First-principles data

Crystal & Symmetry & Case & Functional & Remark & Result & experimental value \\
\hline
4H-SiC & P63mc & at 10 GPa & PBE0@PBE & - & calculated band gap 3.86 eV & SiC (4H, P63mc) at ambient pressure: band gap 3.2 eV (298 K) \\
Ag2SeBr6 & Fm-3m & - & PET-MAD-S 1.6 (machine-learned potential) & - & cell volume per atom 28.6 Å³ per atom & - \\
Sr$_2$ZrSnO$_6$ & P4/m, #83 & biaxially strained by -1% in the (001) plane & DFT (PBE) & - & directionally averaged hole effective mass (harmonic mean) 1.140 m_0 & - \\
HfZr$_2$SiO$_8$ & Amm2, #38 & in the HfZr$_2$GeO$_8$ lattice & r2SCAN+rVV10 & - & average electron effective mass 0.80 m_0 & - \\
Ti₂TaMoAl₁₂ & P4/mmm & +3% shear strain between [110] and [001] & DFT (PBEsol) & - & mean density of states in a window of roughly ±0.4 eV centred on E$_F$ 0.350 states/eV per atom; strain energy 4.592 meV atom⁻¹; shear stress τ 3.180 GPa & - \\
Ti2SnSiO8 & Pmmm & - & DFT (PBEsol) & doubtful & average high-frequency dielectric constant 5.766; orientationally averaged refractive index in the long-wavelength limit 2.401 & - \\
NaSi & C2/c, #15 & - & DFT (PBEsol) & - & shortest Si–X distance (X in the first shell) 2.387 angstrom; maximum first-shell bond length around silicon 2.488 angstrom & - \\
GaAlNP & Pmm2, #25 & - & AM05 & - & calculated band gap 0.00 eV & - \\
ordered Ta$_{0.25}$Nb$_{0.75}$C & Pm-3m, #221 & - & DFT (PBEsol) & - & calculated band gap 0.00 eV & - \\
Ti$_5$TaAl$_2$C$_4$ & P3m1, #156 & - & DFT (r2SCAN) & - & unit-cell edge length a 3.082 angstrom; lattice constant c 18.63 angstrom; ρ$_{calc}$ 5.661 g/cc; mean distance to the closest neighbouring atom 2.241 angstrom; shortest Al–X distance (X in the first shell) 2.871 angstrom; maximum first-shell bond length around aluminum 3.082 angstrom & - \\
β-FeB & - & - & MACE-MPA-0 (machine-learned potential) & - & cell volume per atom 7.8 Å³ per atom & volume 8.23 Å³/atom (300 K, diffraction) \\
InGaS2 & - & sheet, -2% biaxial strain in its plane & HSEsol & doubtful & electron affinity χ 3.82 eV & - \\
HgSO$_4$ & F-43m, #216 & - & PBE+D3(BJ) & doubtful & directionally averaged hole effective mass (harmonic mean) 6.860 m_0 & - \\
ordered Co$_2$Hf$_{0.5}$Zr$_{0.5}$Si$_2$ & C2/m, #12 & - & DFT (PBE) & - & mean density of states in a window of roughly ±0.2 eV centred on E$_F$ 0.532 states/eV per atom & - \\
YGaO$_3$ & C2/m, #12 & - & DFT (r2SCAN) & - & directionally averaged hole effective mass (harmonic mean) 2.475 m_0 & - \\
ordered In$_{0.4}$Ga$_{0.4}$Al$_{0.2}$N & I-4m2, #119 & - & DFT (PBE) & - & calculated band gap 0.60 eV & - \\
Co6PtNi & P4/mmm & - & DFT-LDA & - & mean density of states in a window of roughly ±0.2 eV centred on E$_F$ 1.165 states/eV per atom; spin polarisation near the Fermi level -62.64 %; largest atomic spin magnetic moment 1.661 μB & - \\
MgO & P63mc & - & LAK & - & directionally averaged hole effective mass (harmonic mean) 1.181 m_0 & - \\
InNaO & P4/mmm, #123 & - & MS2 & doubtful: it includes the strain energy of another functional's geometry & formation energy per atom -0.99 eV per atom & - \\
Hg$_2$CdSeTe$_2$ & Imm2, #44 & - & PET-OMat-S (machine-learned potential) & - & Voigt–Reuss–Hill shear modulus 14.12 GPa; VRH-averaged elastic modulus E 37.52 GPa & - \\
AlScTa$_2$O$_8$ & P2, #3 & - & SevenNet-l3i5+D3(BJ) (machine-learned potential) & - & formation energy per atom -3.08 eV per atom & - \\
BaBiO$_2$Br & I4mm, #107 & -1% uniaxial strain parallel to [110] & DFT (PBEsol) & - & unit-cell edge length a 4.042 angstrom; lattice constant c 13.55 angstrom; ρ$_{calc}$ 6.872 g/cc; mean distance to the closest neighbouring atom 2.540 angstrom; shortest Bi–X distance (X in the first shell) 2.239 angstrom; maximum first-shell bond length around bismuth 2.239 angstrom & - \\
wurtz-stannite AgCd$_2$GaS$_4$ & - & - & TPSS & doubtful: it includes the strain energy of another functional's geometry & formation energy per atom -0.53 eV per atom & - \\
ScB$_2$As$_3$ & P-6m2, #187 & - & optB88-vdW & - & cell volume per atom 17.6 Å³ per atom & - \\
Zn2NCl & P3m1 & - & hybrid DFT (HSE06) & - & calculated minimum direct band gap 1.111 eV & Zn2NCl (Pna21): band gap 3.21 eV \\
ordered Si$_{0.5}$Sn$_{0.5}$ & F-43m, #216 & - & GFN1-xTB (tight binding) & - & cell volume per atom 27.5 Å³ per atom & - \\
BaZr$_2$O$_5$ & C2/m, #12 & - & DFT (PBE) & - & average electron effective mass 1.03 m_0 & - \\
Pd$_6$AlBBi & P-6, #174 & under uniaxial strain of -3.6% in the [0001] direction, other dimensions fixed & DFT (r2SCAN) & doubtful & strain energy 14.92 meV atom⁻¹ & - \\
VMoN$_2$ & P-3m1, #164 & - & DFT (PBE) & - & formation energy per atom -0.77 eV per atom & - \\
LuV4Fe4Al4 & I4/mmm & - & DFT (PBE) & - & formation energy per atom -0.28 eV per atom & - \\
LiAsF$_6$ & R-3, #148 & biaxially strained by +1% in the (10-10) plane & HSE06@PBE & - & calculated minimum direct band gap 7.398 eV & - \\
Nb5Si3 & P63/mcm & - & DFT (r2SCAN) & - & mean density of states in a window of roughly ±0.4 eV centred on E$_F$ 0.641 states/eV per atom & - \\